Computed values

- monoclinic NiWO₄ (001) [P2₁/c], thickness t = 10.0 Å: PBEsol largest spin moment on one atom 1.508 μB
- Ca2TeF2 [I4/mmm]: DSH computed widest gap near the Fermi level 2.846 eV, computed gap between filled and empty levels 2.846 eV
- monoclinic ScBi₂SbSe₆ [Cm]: PET-MAD-S 1.6+D3(BJ) (machine-learned potential) bulk modulus 35 GPa
- Co₂PtNi₂, film with its surfaces parallel to the (001) planes, film thickness ca. 8 Å, Miller indices {110} in the underlying tetragonal lattice, Mn substitution at the outermost Co positions: PBEsol mean distance to the nearest neighbour 2.445 Å, height between the outermost atoms 7.271 Å, distance from a replaced site to the nearest atom of the rest of the film 2.447 Å
- cubic InTe [Fm3̄m], Ru-on-In substitution, 1 of 16 replaced: r²SCAN density of states within about 0.4 eV of the Fermi level 0.389 states/eV per atom
- tetragonal Ta₄AlS₈ [I4̄m2]: r²SCAN density of states within about 0.4 eV of the Fermi level 0.441 states/eV per atom
- monoclinic ordered Cd₀.₂₅Zn₀.₇₅S₀.₂₅Te₀.₇₅ [Pm]: PBEsol computed widest gap near the Fermi level 0.761 eV, computed gap between filled and empty levels 0.761 eV
- rhombohedral PbRu₂TiO₆ [R3]: WC (remark: doubtful: the smearing may have much effect on the result) density of states within about 0.4 eV of the Fermi level 0.648 states/eV per atom, spin polarisation near the Fermi level -20.78 %, largest spin moment on one atom 0.528 μB
- monoclinic TiS₃ [P2₁/m], Lu-on-Ti substitution, 1 of 8 replaced: r2SCAN+D3(BJ) lattice constant a 5.011 Å, lattice constant b 3.423 Å, lattice constant c 8.895 Å, mean distance from the doped site to its 8 nearest neighbours 2.691 Å, change in volume per atom 2.807 %
- CdHgZnSe3 [Cm], (010) surface, 8.4 Å film: LDA electron affinity 4.43 eV
- tetragonal PrY₃Cu₈P₈ [I4mm]: PBEsol density 6.319 g/cm³, mean distance to the nearest neighbour 2.440 Å, lattice constant a 5.743 Å, lattice constant c 18.54 Å, mean distance from Y to its 18 nearest neighbours 3.128 Å, mean distance from Pr to its 18 nearest neighbours 3.138 Å
- trigonal CaScCu₂Ge₂ [P3̄m1]: r²SCAN formation energy -0.62 eV per atom
- Be2CuGaTe4 [I-42m], Sb substituting for Te, 1 in 16: r²SCAN lattice constant a 5.818 Å, lattice constant c 11.78 Å, mean distance from the doped site to its 4 nearest neighbours 2.504 Å, change in volume per atom -0.182 %
- tetragonal Ni₃Au [I4/mmm], Li-on-Ni substitution (site 1 of 2), with 4.17% lithium: PBEsol lattice constant a 3.637 Å, lattice constant c 7.301 Å, mean distance from the doped site to its 12 nearest neighbours 2.582 Å, change in volume per atom 0.038 %
- rhombohedral CaPuO₄ [R3̄m], neutral missing O atom (10-fold site), supercell size: 24 atoms, reference: pure elements: r²SCAN formation energy -0.40 eV
- trigonal HfTaNb [P3m1], neutral missing Nb atom, 27-site supercell: r2SCAN+SOC density of states within about 0.4 eV of the Fermi level 1.180 states/eV per atom
- tetragonal HfZr₂NbN₄ (110) [P4/mmm], thickness t = 6.7 Å: r2SCAN+D3(BJ)-ATM density of states within about 0.2 eV of the Fermi level 0.419 states/eV per atom
- chalcopyrite CdSnP2 [I-42d], Co substituting for Cd, 1 in 8: LDA net spin moment of the cell 2.975 μB, largest spin moment on one atom 2.045 μB
- RbIO2F2 [Pca21], neutral O vacancy (2-fold site), 24-atom cell: HISS computed widest gap near the Fermi level 4.856 eV, computed gap between filled and empty levels 4.856 eV
- monoclinic ordered HgGeP₁.₅As₀.₅ [C2], Se-on-P substitution (site 2 of 2), 1 of 12 replaced: r²SCAN lattice constant a 12.45 Å, lattice constant b 5.822 Å, lattice constant c 5.849 Å, mean distance from the doped site to its 4 nearest neighbours 2.698 Å, change in volume per atom 2.242 %
- CrMo3C2N2 [P3m1], (11-20) surface, 4.2 Å film: r²SCAN mean distance to the nearest neighbour 1.989 Å, distance between the film's outermost nuclei 2.815 Å, shortest distance between two atoms 1.827 Å
- tetragonal Ta₄CoAl [P4/mcc]: HSE06 density of states within about 0.4 eV of the Fermi level 0.594 states/eV per atom
- perovskite BiRhO₃ (001), thickness t = 10.6 Å: r²SCAN (remark: doubtful: the cells may differ in a second way, such as a distortion that only some of them made, so their differences needn't come from the stated change) ionization potential 4.77 eV
- triclinic ordered Sn₀.₇₅Si₀.₂₅AsS [P1]: rev-vdW-DF2 volume 26.1 Å³ per atom
- GaAl4BN6 [P3], C substituting for N (site 1 of 4), 1 in 18: GAM net spin moment of the cell 1 μB, largest spin moment on one atom 0.322 μB
- CaSnO3 [R-3], (11-20) surface, 11.0 Å film: optB86b-vdW ionization potential 6.42 eV [measured: CaSnO3 (Pnma): ionisation energy = 8.207 eV (film, 17 nm, in situ UPS)]
- Ta2MoWIr6Co6 [Imm2]: MACE-MPA-0 (machine-learned potential) formation energy -0.30 eV per atom
- Hf3Nb3CoSb2 [P-62m]: MACE-MPA-0 (machine-learned potential) formation energy -0.32 eV per atom
- tetragonal K₂CuO₂ (100) [I4/mmm], thickness t = 7.7 Å: PBEsol net magnetic moment 0.20 μB per atom
- tetragonal Mg₂Pt₉Ag [P4/mmm]: r2SCAN+SOC density of states within about 0.4 eV of the Fermi level 0.741 states/eV per atom
- tetragonal Mn₂Au₃Al [P4mm], Pt-on-Au substitution (next to 4 Al, 1 Au and 5 Mn), 1 of 12 replaced: r²SCAN density of states within about 0.4 eV of the Fermi level 0.286 states/eV per atom, spin polarisation near the Fermi level -2.99 %, net spin moment of the cell 34.48 μB, largest spin moment on one atom 4.266 μB
- cubic In₃Se₄ [P4̄3m], S-on-Se substitution, 1 of 16 replaced: optPBE-vdW density of states within about 0.4 eV of the Fermi level 0.346 states/eV per atom